First-principles data

monoclinic NiTi / DFT (PBE) / unit cell dimension a 2.927 angstrom / cell parameter along the b axis 4.018 angstrom / length of lattice vector c 4.922 angstrom / density ρ 6.394 g/cm^3 / mean nearest-neighbour distance 2.544 angstrom / ∠(a, c) of the conventional cell 107.1 deg; vs lab value: a = 2.885, b = 4.12, c = 4.622 Å (powder, X-ray diffraction, on the paper's own axes), density 6.45 g/cm³ (low-temperature phase, Nitinol, near-equiatomic)
AgCuAl₃ (P2/m, no. 10), +0.5% uniaxial strain along [100] / DFT (PBEsol) / unit cell dimension a 5.309 angstrom / cell parameter along the b axis 4.100 angstrom / length of lattice vector c 7.499 angstrom / density ρ 5.177 g/cm^3 / mean nearest-neighbour distance 2.539 angstrom / shortest Al–neighbor distance in the first coordination shell 2.506 angstrom
Na₄SnO₄ (P1̄, no. 2), -4.5% uniaxial strain along [001] / DFT (PBEsol) / unit cell dimension a 5.949 angstrom / cell parameter along the b axis 5.950 angstrom / length of lattice vector c 8.449 angstrom / density ρ 3.442 g/cm^3 / mean nearest-neighbour distance 2.119 angstrom / shortest Na–neighbor distance in the first coordination shell 2.260 angstrom
Ga4Se3S (P3m1), +1% biaxial strain in the (0001) plane / PBE+D3(BJ) / unit cell dimension a 3.775 angstrom / length of lattice vector c 15.63 angstrom / density ρ 4.717 g/cm^3 / mean nearest-neighbour distance 2.451 angstrom / shortest Ga–neighbor distance in the first coordination shell 2.405 angstrom / longest Ga–neighbour distance in the first coordination sphere 2.482 angstrom